Calculated properties

PW91 run on SnCdSSe, sheet, -1.6% biaxial strain in its plane finished: computed bandgap = 0.24 eV
PBEsol run on zinc-blende GaSb (F-43m), +2% biaxial strain in the (001) plane (remark: without LO-TO splitting) finished: highest-frequency Γ mode without LO–TO splitting = 217 cm⁻¹; vs expt.: unstrained GaSb (zinc blende, F-43m): highest zone-centre phonon = 225.6 cm⁻¹ (Raman scattering)